HSE06 run on silver metaniobate (R3c) finished: computed least direct gap = 3.48 eV; vs lab value: AgNbO3 (Pbcm): optical gap 2.8 eV (roughly, at an unstated temperature, by optical absorption, on a polycrystal)
HSE06 run on Ba7Cl2F12 (P-6) finished: computed least direct gap = 7.60 eV
HSE06 run on Zn2PtO4 (P2/c) finished: computed least direct gap = 3.02 eV, computed band gap with spin-orbit coupling = 3.03 eV
HSE06 run on Zn2TeS (I-42d) finished: computed least direct gap = 2.42 eV, density = 5.00 g/cm³, energy above competing phases = 39 meV/atom
HSE06 run on BaMg2WN4 (I-42m) finished: computed least direct gap = 3.76 eV
HSE06+D3 run on (SOF3)(BF4) (R3) finished: computed least direct gap = 7.55 eV, density = 1.68 g/cm³, energy above competing phases = 98 meV/atom
HSE06 run on PbBiAsS (R3m) finished: computed least direct gap = 0.77 eV
HSE06 run on CsKHgGe (Ama2) finished: computed least direct gap = 0.95 eV